At the PBE level, LiBeP [P4/nmm, no. 129] ((001) biaxial strain, ε = +1%) shows a volume of 13.2 Å³/atom. As measured, unstrained LiBeP (P4/nmm) has a volume of 13.15 Å³/atom (diffraction).

At the PBEsol level, zinc-blende SnGe shows a volume of 28.6 Å³/atom.